Calculated properties

corundum-type Mg₄Ta₂O₉ was studied in r2SCAN+D4, where its ΔE_f equals -3.14 eV per atom.

Within BLYP, Ti₂InC MAX phase is found to have an elastic stiffness coefficient c33 of 212 GPa, an elastic stiffness coefficient c44 of 69.7 GPa and an elastic stiffness coefficient c66 of 95.8 GPa.

GdScO3 (Pnma) was studied in HSE06+D3 (remark: of the electrons alone, at long wavelengths), where its refraction index equals 2.06 and its optical anisotropy Δn equals 0.0494. When GdScO3 (Pnma) is measured, the refractive index is 2.17 (film, ellipsometry at 400 nm).

Within optB86b-vdW, rock-salt UO is found to have a volume of 14.1 Å3/atom. Experimentally, it has a volume of 14.89 Å³/atom (diffraction).